First-principles data

W2SSe3, freestanding sheet / PBE0@PBE / calculated E_gap 2.69 eV
MoReS2Se2, freestanding sheet / PBEsol / unit-cell parameter a 3.139 Å / b-axis lattice constant 5.546 Å / average nearest-neighbor distance ⟨dNN⟩ 2.420 Å / distance between the outermost atomic planes 3.433 Å / d_min(Se–first shell) 2.500 Å / largest Se–ligand distance in the first coordination shell 2.569 Å
HgAs2O6 (#162), (0001) in-plane biaxial strain of +1.5% / HSE06@PBE / calculated E_gap 2.14 eV
ZrCo6Ge3Si3 (#187), (0001) in-plane biaxial strain of +1% / PBEsol / E_strain 2.851 meV/atom / mean biaxial stress (tension positive) 3.646 GPa
In2TeS (#69), sheared by +2.4% between the [100] and [010] axes / LDA / E_strain 0.337 meV/atom / shear component of the stress tensor 0.160 GPa
NiCr2Sn2 (#62) / PBE / unit-cell parameter a 7.513 Å / b-axis lattice constant 5.382 Å / c 8.454 Å
α-quartz germanium dioxide / HSE03 / calculated lowest direct band-gap energy E_dir 4.893 eV; vs experiment: band gap 6.6 eV (hexagonal, quartz type)
Ni2GeSi (P21/c) / PBE / mean atomic volume 13.0 Å3/atom
Al2B4N3Sb3 (#156) / LDA / near-Fermi-level density of states (DOS, window half-width ≈ 0.4 eV) 0.253 states/eV per atom
Zn3SiO5 (#129), (001) in-plane biaxial strain of +1% / PET-OMAD-S (machine-learned potential) / mean atomic volume 10.6 Å3/atom
WP2 (I4/mmm), on the lattice of WAs2 / PBE / near-Fermi-level density of states (DOS, window half-width ≈ 0.2 eV) 0.746 states/eV per atom / mean Fermi speed 4.997 10⁵ m/s
In2PAs (#8) / PET-OMat-S (machine-learned potential) / heat of formation -0.23 eV per atom
tetragonal barium titanate, ε_[001] = +2.4%, uniaxial / SevenNet-0+D3(BJ) (machine-learned potential) / lowest zone-center optical phonon frequency (negative if imaginary) 41.38 cm-1
MgBe2N2 (#164) / WC / electron effective mass m* 0.49 m0
LaCuNCl (#160) / revPBE / mean atomic volume 24.5 Å3/atom
W2Mo2S3Te5 (#6), ε_[100] = +1.5%, uniaxial / optB88-vdW / hole eff. mass (directional harmonic avg.) 1.634 m0 / E_strain 2.154 meV/atom / stress along the uniaxial loading direction (positive for tension) 1.883 GPa
In5Ga3Te8 (#5) / HSE06 (remark: doubtful: the cell may not be fully relaxed) / calculated E_gap 0.65 eV
InAl5N5P (#156) / LDA / near-Fermi-level density of states (DOS, window half-width ≈ 0.4 eV) 0.104 states/eV per atom
Sn3Ge3Si2 (P3m1), at 6 GPa / LDA / mean atomic volume 23.0 Å3/atom
SnPt2S2Te3Se, freestanding sheet, +2.4% uniaxial strain along the shortest lattice vector / vdW-DF-cx (remark: doubtful) / electron effective mass m* 1.03 m0
WMo6 (#69), (001) in-plane biaxial strain of +2.25% / r²SCAN+rVV10 / mean atomic volume 16.0 Å3/atom
Ga2PCl (#156) / LDA / near-Fermi-level density of states (DOS, window half-width ≈ 0.4 eV) 0.168 states/eV per atom
W4Se3Te5 (#6), (001) in-plane biaxial strain of +0.5% / r2SCAN / near-Fermi-level density of states (DOS, window half-width ≈ 0.4 eV) 0.220 states/eV per atom
Na4Ti3V2O12 (#147) / PBE+U / total magnetic moment per atom 0.10 μB/atom
TaNbO5 (#6), ε_[001] = -2%, uniaxial / LDA (remark: doubtful) / calculated lowest direct band-gap energy E_dir 2.834 eV
LaAgPb5 (#123), (001) in-plane biaxial strain of -0.75% / PBEsol / mean atomic volume 28.5 Å3/atom
wurtzite cadmium sulfide (#186), ε_[11-20] = -2%, uniaxial / PBEsol (remark: without LO-TO splitting) / ω_max(Γ) 298 cm-1; vs experiment: CdS (F-43m): highest zone-centre phonon 246 cm⁻¹ (film, 4.1 nm, 100 K, in situ resonant Raman)
Cd2Zn2S3Se (P3m1) / HSE06+D3(BJ) / calculated lowest direct band-gap energy E_dir 1.863 eV
GeSiO4 (#65), ε_[001] = -2.4%, uniaxial / PBEsol / mean atomic volume 8.6 Å3/atom
Cs4SnS4 (P-43m) / PW91 (remark: doubtful) / hole eff. mass (directional harmonic avg.) 3.687 m0
Nb3TaO8 (#65) / PET-OMat-S (machine-learned potential) / G_Hill 96.22 GPa / Young's modulus (Voigt–Reuss–Hill average) 254.1 GPa / Hill-averaged Poisson ratio 0.320 / vL (polycrystal) 7.400 km/s / isotropic aggregate VS 3.805 km/s / θD from elastic constants 550.5 K
zirconium nitride bromide, freestanding sheet, in the ZrNCl lattice / PW91 / E_vac − E_VBM 6.24 eV